Rb2Ca2AsP in P4mm; r2SCAN+rVV10 shifted to the HSE06 gap; ordinary index no at 589 nm (E ⊥ c) 2.63; refractive index along the c axis at 589 nm 2.62
CaBi2F8 in I4/mmm; r2SCAN shifted to the HSE06 gap + SOC; ordinary index no at 589 nm (E ⊥ c) 1.74; refractive index along the c axis at 589 nm 1.71
Cs2HgH2Br6 in C2/m; r2SCAN+rVV10 shifted to the HSE06 gap; RI at 589 nm (vibration direction 53° from a) 1.79; refractive index n along [010] at λ = 589 nm 1.96; refractive index n for 589 nm light polarised at 15° to the c axis 1.97
NaPaN2 in R-3m; r2SCAN shifted to the HSE06 gap; ordinary index no at 589 nm (E ⊥ c) 2.66; refractive index along the c axis at 589 nm 2.21
tavorite Li2FeV(PO4)2F2; r2SCAN+U shifted to the HSE06 gap; refractive index n for 589 nm light polarised at 19° to the c axis 1.72; refractive index n at 9° from [010] (λ = 589 nm) 1.80; RI at 589 nm (vibration direction 34° from a) 1.81
Rb2TaSeCl5 in I4mm; r2SCAN+rVV10 shifted to the HSE06 gap; ordinary index no at 589 nm (E ⊥ c) 1.95; refractive index along the c axis at 589 nm 2.30
Rb3Sc3HfS8 in R-3m; r2SCAN+rVV10 shifted to the HSE06 gap; ordinary index no at 589 nm (E ⊥ c) 2.52; refractive index along the c axis at 589 nm 2.28
indium(III) borate (InBO3) in Pnma; r2SCAN shifted to the HSE06 gap; a-axis refractive index at 589 nm 1.77; refractive index n along [010] at λ = 589 nm 1.82; refractive index along the c axis at 589 nm 1.80 [lab value: InBO3 (R-3c): refractive index = 1.8488 (in the basal plane, minimum-deviation prism), refractive index = 1.7521 (along c, minimum-deviation prism)]
Ag2TiF6 in P42/mnm; r2SCAN shifted to the HSE06 gap; ordinary index no at 589 nm (E ⊥ c) 1.68; refractive index along the c axis at 589 nm 1.69
Na2LiPuI6 in R3; r2SCAN+rVV10 shifted to the HSE06 gap; ordinary index no at 589 nm (E ⊥ c) 1.93; refractive index along the c axis at 589 nm 1.95
KTl2InCl6 in R-3; r2SCAN+rVV10 shifted to the HSE06 gap; ordinary index no at 589 nm (E ⊥ c) 1.88; refractive index along the c axis at 589 nm 1.87
C3H4BrCdN3S in P21/c; r2SCAN+rVV10 shifted to the HSE06 gap; refractive index n for 589 nm light polarised at 10° to the c axis 1.78; refractive index n along [010] at λ = 589 nm 1.95; RI at 589 nm (vibration direction 35° from a) 1.96
KNa3Ag2P2 in Pm; r2SCAN shifted to the HSE06 gap; refractive index n for 589 nm light polarised at 36° to the c axis 2.84; refractive index n along [010] at λ = 589 nm 4.42; RI at 589 nm (vibration direction 48° from a) 3.64
KGdSeS in R3m; r2SCAN+rVV10 shifted to the HSE06 gap; ordinary index no at 589 nm (E ⊥ c) 2.44; refractive index along the c axis at 589 nm 2.27
Na4Sm3BiSe8 in R-3m; r2SCAN+rVV10 shifted to the HSE06 gap; ordinary index no at 589 nm (E ⊥ c) 2.83; refractive index along the c axis at 589 nm 2.60
Cs2HgSeBr6 in I4/mmm; r2SCAN+rVV10 shifted to the HSE06 gap; ordinary index no at 589 nm (E ⊥ c) 2.82; refractive index along the c axis at 589 nm 3.78